First-principles data

Calculations on Sc6SbSe5 in C2/m with PET-OMat-S (machine-learned potential) yield a volume of 21.4 Å³ per atom.
With OFR2, we obtain for HfZrN in P2/m a volume of 15.7 Å³ per atom.
Calculations on Nb2MoCo in Fm-3m with PBEsol yield a volume of 15.2 Å³ per atom.
Calculations on EuCa2Pb4 in Immm with MACE-MPA-0 (machine-learned potential) yield a volume of 33.6 Å³ per atom.
Calculations on Co3Ni2Al5 in P4/mmm with EAM (force field) yield a volume of 11.3 Å³ per atom.
Calculations on BaSrCo4O6 in C2/m with HISS yield a volume of 13.9 Å³ per atom.
With PBEsol, we obtain for arsenic (As) in C2/m a volume of 19.5 Å³ per atom. Measurements on As (R-3m) find a volume of 21.53 Å³/atom (diffraction).
With PET-OMat-S (machine-learned potential), we obtain for MnSbSe2Br in Pnma (remark: not the ground state) a volume of 26.5 Å³ per atom. As measured, it has a volume of 25.57 Å³/atom (diffraction).
With LDA, we obtain for BaMgSi in Pnma a volume of 25.8 Å³ per atom. In experiments on BaMgSi (P4/nmm), the volume is 27.88 Å³/atom (diffraction).
Calculations on Sc3PtNi2 in P4/mmm with r²SCAN yield a volume of 16.3 Å³ per atom.
Calculations on In2Ga3AsSb4 in Imm2 with PBEsol yield a volume of 29.6 Å³ per atom.
With PBEsol, we obtain for Nb3Hg2 in I4/mmm a volume of 18.6 Å³ per atom.
With HSE06, we obtain for MgPb2HgSe4 in I-42m a volume of 33.6 Å³ per atom.
With PBEsol, we obtain for Ba4Hg2As3P in Cm a volume of 30.9 Å³ per atom.
With PET-OMat-S (machine-learned potential), we obtain for ordered Mg0.5Hg0.5Se in C2/c (remark: doubtful: it relaxed to a cell whose proportions differ from the given one's by over 8%) a volume of 27.7 Å³ per atom.
With r²SCAN, we obtain for Co3PdNi2 in P3m1 a volume of 11.5 Å³ per atom.
Calculations on PdAu6In2 in C2/m with PET-OMat-S (machine-learned potential) yield a volume of 18.4 Å³ per atom.
With PBEsol, we obtain for Ta4Mo2C5 in C2 a volume of 11.6 Å³ per atom.
With r²SCAN, we obtain for ordered Pd3Te0.5S0.5 in Amm2 (remark: doubtful: it relaxed to a cell whose proportions differ from the given one's by over 8%) a volume of 17.2 Å³ per atom.
With PBEsol, we obtain for MgLaIrGe2 in I-4m2 a volume of 19.2 Å³ per atom.
Calculations on cubic potassium hexafluorosilicate with PBEsol yield a volume of 14.6 Å³ per atom. Experimentally, it has a volume of 14.95 Å³/atom (298 K, diffraction).
Calculations on MgPb2SSe2 in Imm2 with PET-OMat-S (machine-learned potential) yield a volume of 26.0 Å³ per atom.
Calculations on Sr3Al2As4 in C2/m with PBEsol yield a volume of 25.9 Å³ per atom.
With PBEsol, we obtain for Ta7Ge in Fmmm a volume of 17.4 Å³ per atom.
Calculations on ordered Cd0.5Zn0.5S in I-42d with MACE-MPA-0 (machine-learned potential) yield a volume of 23.0 Å³ per atom.
With MACE-MPA-0+D3(BJ) (machine-learned potential), we obtain for YbCoO3 in Pnma a volume of 9.9 Å³ per atom. In the lab, it shows a volume of 10.06 Å³/atom (diffraction).
With PBEsol, we obtain for InAl2C in P6_3/mmc a volume of 14.7 Å³ per atom.
Calculations on CaPt3P in I4mm with r²SCAN yield a volume of 17.4 Å³ per atom.
With SevenNet-l3i5+D3(BJ) (machine-learned potential), we obtain for Te2SeO7 in Pmn2_1 a volume of 15.3 Å³ per atom.
Calculations on ScCo2Zn in Cmcm with BEEF-vdW (remark: doubtful) yield a volume of 13.5 Å³ per atom.
With PBEsol, we obtain for Mg2Ir2Si in P4/mbm a volume of 16.2 Å³ per atom.
Calculations on NbW2AlN4 in P3m1 with PET-OMat-S (machine-learned potential) yield a volume of 11.9 Å³ per atom.